DFT results

formula & symmetry & case & method & remark & result & expt. \\
\hline
Na2LiNb3O6 & Cm & - & GW (G0W0 from HSE06) & - & theoretical energy gap 2.59 eV & - \\
tantalum germanide (TaGe) & Fm-3m, #225 & - & LDA & without LO-TO splitting & top zone-centre optical mode 249 1/cm & - \\
cesium tin chloride (CsSnCl3) & Pnma, #62 & - & HSE06 & - & hole effective mass (harmonic mean over directions) 3.201 m0; highest zone-center phonon frequency of the computed cell 279.8 1/cm & - \\
intermetallic Co2NiAl3 & P4/mmm, #123 & - & HSE06 & - & mean density of states in a window of roughly ±0.2 eV centred on E_F 0.352 states/eV per atom & - \\
cadmium mercury oxide (Cd2HgO3) & R-3m, #166 & - & LDA & - & mean density of states in a window of roughly ±0.2 eV centred on E_F 0.153 states/eV per atom & - \\
LaCuSeTe & R-3m & - & r²SCAN & without LO-TO splitting & top zone-centre optical mode 184 1/cm & - \\
intermetallic Pd2AgAl & P4/mmm, #123 & - & GGA-PBEsol & - & C13 138.9 GPa; C33 192.6 GPa; C44 80.68 GPa; direction-averaged ω_p 6.813 eV; in-plane Drude plasma frequency 6.206 eV; Drude plasma frequency for light polarized along c 7.888 eV & - \\
lutetium iron zinc oxide (Lu2FeZnO6) & R-3, #148 & - & HSE06 & without LO-TO splitting & top zone-centre optical mode 709 1/cm & - \\
Zn6SeSTe4 & I222, #23 & under biaxial strain of -2.4% in the (010) plane, other dimensions fixed & MS-PBEl & - & theoretical direct band gap 0.748 eV & - \\
gallium aluminum antimonide (GaAl2Sb3) & Immm, #71 & - & PET-OMAD-S (machine-learned potential) & - & cell volume per atom 22.5 Å³ per atom & - \\
potassium palladium platinum sulfide (K4PdPtS4) & Cm, #8 & - & r2SCAN-L & - & cell volume per atom 24.9 Å³ per atom & - \\
Ta2CO & P-3m1, #164 & - & GGA-PBEsol & - & electron-phonon resistivity at 300 K 49.9 uOhm cm & - \\
Pb5Se3Te2 & Immm, #71 & - & GGA-PBEsol & without LO-TO splitting & top zone-centre optical mode 137 1/cm & - \\
tungsten indium gallium oxide (W2InGaO8) & Imm2, #44 & 3 GPa & AM05 & - & mean density of states in a window of roughly ±0.4 eV centred on E_F 0.442 states/eV per atom & - \\
Cu2SnSiO6 & Pmm2, #25 & - & PET-OMat-S (machine-learned potential) & not the ground state & lowest optical-branch frequency at the BZ center (negative for an imaginary mode) 26.55 1/cm & - \\
intermetallic YNi3Ag2 & P6/mmm, #191 & - & r²SCAN & without LO-TO splitting & top zone-centre optical mode 273 1/cm & - \\
Pb3S2BrCl & Cm, #8 & - & DD-RSH-CAM+SOC & - & theoretical direct band gap 1.720 eV & - \\
intermetallic CaLa2Ga3 & P4/mmm, #123 & under uniaxial strain of +2.4% in the [001] direction, other dimensions fixed & GGA-PBEsol & - & mean density of states in a window of roughly ±0.2 eV centred on E_F 0.814 states/eV per atom; elastic strain energy 3.228 meV per atom; stress along the uniaxial loading direction (positive for tension) 1.625 GPa & - \\
Co2TiAl & P4/mmm & - & SevenNet-0 (machine-learned potential) & - & ΔH_f -0.59 eV atom⁻¹ & Co2TiAl (Fm-3m): formation enthalpy = -220 kJ/mol (powder, 298 K, high-temperature direct synthesis calorimetry) \\
Ga3BN2P2 & P-4m2 & - & GGA-PBEsol & - & lowest optical-branch frequency at the BZ center (negative for an imaginary mode) 114.4 1/cm & - \\
yavapaiite-type BaGeP2O8 & C2/m & - & revTPSS & doubtful: it includes the strain energy of another functional's geometry & ΔH_f -2.34 eV atom⁻¹ & - \\
titanium iridium boride (Ti2IrB2) & P4/mbm, #127 & - & SevenNet-0 (machine-learned potential) & doubtful: it relaxed to a cell whose proportions differ from the given one's by over 8% & cell volume per atom 11.2 Å³ per atom & - \\
rubidium gold iodide (Rb2AuI) & Fm-3m, #225 & - & GGA-PBEsol & - & ε(0) 8.4 & - \\
intermetallic La4AuGa & P4/mmm, #123 & - & r²SCAN & - & crystal density 7.692 g/cm^3; mean nearest-neighbor separation 3.236 Å; a-axis length 3.899 Å; c-axis length 11.68 Å; average first-shell bond length around the La site 3.391 Å & - \\